{"formula": "Pt2Si3", "sg": "P6_3/mmc, no. 194", "case": "+2% uniaxial strain along [1-100], other dimensions held", "xc": "DFT-PBE", "mean distance to the nearest neighbour [Å]": 2.492, "shortest distance from Pt to its first shell of neighbours [Å]": 2.448, "longest distance from Pt to its first shell of neighbours [Å]": 2.741}
{"formula": "PbSc2TiO6", "sg": "R32, no. 155", "xc": "DFT (r2SCAN)", "electron effective mass [electron masses]": 1.81}
{"formula": "Ag2Cu3NiSn2", "sg": "Pm, no. 6", "xc": "LDA (VWN)", "density of states within about 0.2 eV of the Fermi level [states/eV per atom]": 0.347}
{"formula": "LiNbO3", "sg": "C2/m, no. 12", "case": "-1.6% uniaxial strain along [010]", "xc": "DFT (LDA)", "energy relative to the unstrained cell [meV/atom]": 1.501, "uniaxial stress, positive in tension [GPa]": -2.584}
{"formula": "InGa3SeS3", "sg": "P3m1", "xc": "PBE+D3(BJ)", "hole mass (harmonic mean over directions) [m_e]": 0.339, "shear modulus (Hill average) [GPa]": 19.05, "Young's modulus (Hill average) [GPa]": 47.67, "elastic constant C11 [GPa]": 94.14, "elastic constant C12 [GPa]": 25.89}
{"formula": "ordered Cd0.25Zn0.75O", "sg": "P3m1, no. 156", "xc": "DFT-PBE", "lattice constant a [Å]": 3.356, "lattice constant c [Å]": 11.05, "density [g/cm³]": 5.741, "mean distance to the nearest neighbour [Å]": 2.018}
{"formula": "YIn2AlN4", "sg": "I4/mmm", "case": "at 8 GPa", "xc": "HSE03", "computed smallest direct gap [eV]": 1.758}
{"formula": "YNiAl", "sg": "P-62m, no. 189", "xc": "DFT (LDA)", "density of states within about 0.2 eV of the Fermi level [states/eV per atom]": 0.793}
{"formula": "CsCdBr3", "sg": "Pm-3m, no. 221", "case": "on the lattice of CsPbBr3", "xc": "DFT (LDA)", "longitudinal speed of sound in a polycrystal [km/s]": 2.355, "transverse speed of sound in a polycrystal [km/s]": 1.422, "elastic Debye temperature [K]": 139.0}
{"formula": "BAs", "sg": "P6_3/mmc, no. 194", "case": "-1.5% biaxial strain in the (0001) plane", "xc": "rev-vdW-DF2", "energy relative to the unstrained cell [meV/atom]": 11.79, "mean in-plane stress, positive in tension [GPa]": -7.138}
{"formula": "Sr5Si3", "sg": "I4/mcm, no. 140", "case": "+0.5% biaxial strain in the (001) plane", "xc": "DFT-PBEsol", "lattice constant a [Å]": 8.013, "lattice constant c [Å]": 15.58, "density [g/cm³]": 3.468, "mean distance to the nearest neighbour [Å]": 3.063, "shortest distance from Si to its first shell of neighbours [Å]": 2.443, "longest distance from Si to its first shell of neighbours [Å]": 3.393, "observed": "unstrained Sr5Si3 (I4/mcm): a = 8.089, c = 15.733 Å (298 K, diffraction)"}
{"formula": "MnBr2", "sg": "C2/m", "xc": "rev-vdW-DF2", "lattice constant a [Å]": 6.626, "lattice constant b [Å]": 3.822, "lattice constant c [Å]": 6.208, "density [g/cm³]": 4.536, "mean distance to the nearest neighbour [Å]": 2.673, "β of the conventional cell [°]": 90.23, "observed": "MnBr2 (CdI2 type, P-3m1): density = 4.385 g/cm³ (298 K, pycnometry in toluene)"}
{"formula": "Mn3Ge", "sg": "Pm-3m", "xc": "PBE+rVV10L", "remark": "doubtful", "largest spin moment on one atom [μB]": 1.702, "observed": "ordered moment = 0.87 μB (powder, for Mn, saturation magnetisation per Mn)"}
{"formula": "LaInO3", "sg": "R-3c, no. 167", "case": "+2% uniaxial strain along [0001]", "xc": "MACE-MPA-0 (machine-learned potential)", "volume [Å³ per atom]": 14.6, "observed": "unstrained LaInO3 (Pnma): volume = 13.97 Å³/atom (295 K, diffraction)"}
{"formula": "YGaAlN3", "sg": "P2_1, no. 4", "case": "+0.8% uniaxial strain along [010]", "xc": "DFT-PBE", "volume [Å³ per atom]": 13.1}
{"formula": "CdMg4O5", "sg": "I-4m2", "case": "-0.8% biaxial strain in the (001) plane", "xc": "DFT-PBEsol", "strain normal to the (001) plane [%]": 1.242}
{"formula": "MgZnSn2O6", "sg": "Pm, no. 6", "case": "+1.5% uniaxial strain along [010]", "xc": "DFT-PBEsol", "lattice constant a [Å]": 7.001, "lattice constant b [Å]": 3.468, "lattice constant c [Å]": 9.764, "density [g/cm³]": 5.935, "mean distance to the nearest neighbour [Å]": 2.036, "shortest distance from O to its first shell of neighbours [Å]": 2.009}
{"formula": "MgCd2O3", "sg": "Cmc2_1, no. 36", "xc": "MACE-MPA-0 (machine-learned potential)", "volume [Å³ per atom]": 15.2}
{"formula": "LiInSe2", "sg": "Pna2_1, no. 33", "case": "-1% biaxial strain in the (010) plane", "xc": "r2SCAN+rVV10", "hole mass (harmonic mean over directions) [m_e]": 0.532, "energy relative to the unstrained cell [meV/atom]": 0.963, "mean in-plane stress, positive in tension [GPa]": -0.572}
{"formula": "L12 NbZn3", "xc": "DFT-PBEsol", "formation energy [eV per atom]": -0.17}
{"formula": "InVO2Se2", "sg": "P-6m2, no. 187", "xc": "PBE+D3(BJ)", "density [g/cm³]": 6.184, "mean distance to the nearest neighbour [Å]": 2.415, "lattice constant a [Å]": 2.841, "lattice constant c [Å]": 13.67, "mean distance from the O site to its 3 nearest neighbours [Å]": 1.989}
{"formula": "Hf2Zr5N7", "sg": "C2/m, no. 12", "case": "+1.2% biaxial strain in the (010) plane", "xc": "DFT-PBEsol", "lattice constant a [Å]": 10.79, "lattice constant b [Å]": 3.178, "lattice constant c [Å]": 9.731, "density [g/cm³]": 9.119, "mean distance to the nearest neighbour [Å]": 2.256, "shortest distance from N to its first shell of neighbours [Å]": 2.232}
{"formula": "CoF2", "sg": "P42/mnm", "xc": "DFT-PBEsol", "remark": "doubtful", "lowest optical phonon at the zone centre (negative if imaginary) [cm⁻¹]": 59.49}
{"formula": "RuIrNi", "sg": "I4mm, no. 107", "xc": "DFT (LDA)", "remark": "doubtful: it includes the strain energy of another functional's geometry", "formation energy [eV per atom]": 0.07}
{"formula": "Bi2AlGaO6", "sg": "R3, no. 146", "xc": "DFT-PBE", "remark": "doubtful: it includes the strain energy of another functional's geometry", "formation energy [eV per atom]": -1.73}
{"formula": "CdZnSSe", "sg": "P3m1, no. 156", "case": "-2.4% uniaxial strain along [0001]", "xc": "Stillinger-Weber (force field)", "energy relative to the unstrained cell [meV/atom]": 4.453, "uniaxial stress, positive in tension [GPa]": -2.516}
{"formula": "HfZrSn2Se8", "case": "nanosheet, -2.4% uniaxial strain along a shortest lattice vector", "xc": "DFT-PBEsol", "lattice constant a [Å]": 7.297, "lattice constant b [Å]": 13.44, "mean distance to the nearest neighbour [Å]": 2.671, "height between the outermost atoms [Å]": 3.208, "shortest distance from Hf to its first shell of neighbours [Å]": 2.649, "longest distance from Hf to its first shell of neighbours [Å]": 2.684}
{"formula": "Ag4Cu5Sn2Sb", "sg": "Cm, no. 8", "case": "-4.5% biaxial strain in the (001) plane", "xc": "DFT (r2SCAN)", "volume [Å³ per atom]": 16.2}
{"formula": "CdHgBe2S4", "sg": "P3m1, no. 156", "xc": "DFT-PBE", "computed band gap [eV]": 1.13}
{"formula": "Co6Pd", "sg": "P-3m1, no. 164", "case": "+1.5% biaxial strain in the (0001) plane", "xc": "DFT-PBEsol", "largest spin moment on one atom [μB]": 1.736, "energy relative to the unstrained cell [meV/atom]": 6.989, "mean in-plane stress, positive in tension [GPa]": 6.462}
{"formula": "zinc-blende GaN", "sg": "F-43m", "xc": "PBE0", "computed smallest direct gap [eV]": 3.322, "observed": "band gap = 3.3 eV (zincblende, 0 K, direct)"}
{"formula": "TaSi5C6", "sg": "P31m, no. 157", "xc": "GFN1-xTB (tight binding)", "elastic constant C33 [GPa]": 360.9, "elastic constant C44 [GPa]": 71.76, "Poisson's ratio (Hill average)": 0.310, "longitudinal speed of sound in a polycrystal [km/s]": 8.001, "transverse speed of sound in a polycrystal [km/s]": 4.201, "elastic Debye temperature [K]": 614.5}